crystal & symmetry & case & measured & functional & remark & result \\
\hline
Pd2AuNiSn4 & P-3m1 & - & - & DFT (r2SCAN) & - & atomic volume 20 A^3/atom \\
Ge1 Pd1 S2 Te1 & C2/m & - & - & r2SCAN+rVV10 & - & calculated E_g 1.1 eV \\
gahnite (ZnAl2O4) & - & under biaxial strain of +2.4% in the (111) plane & - & DFT (PBEsol) & - & harmonic average of the effective mass of holes over crystal directions 0.844 m_0; strain energy per atom 13.81 meV/atom; average of the two in-plane principal stresses (tension taken as positive) 9.595 GPa \\
Ag2BiSbSe4 & Cmme & - & - & DFT-LDA & - & N(E) within ~0.4 eV of E_F 0.208 states/eV per atom \\
Cr1 Ru2 & C2/m & - & - & BLYP & doubtful: it includes the strain energy of another functional's geometry & E_f 0.1 eV/atom \\
In1 La1 Mg1 Se2 Te1 & Pm & - & - & PET-OMAD-S (machine-learned potential) & - & E_f -1.1 eV/atom \\
Ca1 Pt2 Sn1 Zn1 & P4/nmm & - & - & DFT (r2SCAN) & - & theoretical density 10.07 g/cm^3; mean nearest-neighbour distance 2.716 Å; unit-cell parameter a 4.227 Å; cell length c 11.34 Å; avg. NN distance at the Sn site (5 neighbors) 2.643 Å \\
IrPd3Ge4 & Pm & - & - & SevenNet-l3i5 (machine-learned potential) & - & atomic volume 17 A^3/atom \\
Fe1 Ni8 Pt3 & P2/m & under biaxial strain of +3% in the (100) plane & - & EAM (force field) & - & atomic volume 12 A^3/atom \\
Al1 Ga4 Ir1 & I4/mcm & under biaxial strain of -3.6% in the (001) plane & - & hybrid DFT (HSE06) & - & calculated E_g 0.0 eV \\
Cu7 Ni5 & P3m1 & under biaxial strain of +2.4% in the (0001) plane & - & PET-OMat-S (machine-learned potential) & - & strain energy per atom 12.17 meV/atom; average of the two in-plane principal stresses (tension taken as positive) 6.855 GPa \\
C6H2F4O2 & P21/c & at 1 GPa & - & r2SCAN+rVV10 & doubtful & harmonic average of the effective mass of holes over crystal directions 6.556 m_0 \\
Co5 Ti1 & Cm & under biaxial strain of +1.5% in the (010) plane & - & PBEsol+DMFT & - & max. long-lived d moment (PM state) 0.530 Bohr magnetons; max. d-shell μ_inst 1.627 Bohr magnetons; QP mass enhancement 1.796 \\
Ba1 Ca1 Co4 Ga8 Mg4 Sr2 & I4/mmm & - & - & hybrid DFT (HSE06) & - & N(E) within ~0.4 eV of E_F 0.425 states/eV per atom \\
Hf1 Se8 W2 & P-3m1 & - & - & PET-OMAD-S+D3(BJ) (machine-learned potential) & doubtful: it relaxed to a cell whose proportions differ from the given one's by over 8% & atomic volume 26 A^3/atom \\
F6 Hf1 Li2 & P-31m & under 6 GPa & F6 Hf1 Li2 (P-31m) at ambient pressure: volume = 11.06 Å³/atom (293 K, diffraction) & r2SCAN+SOC & - & atomic volume 10 A^3/atom \\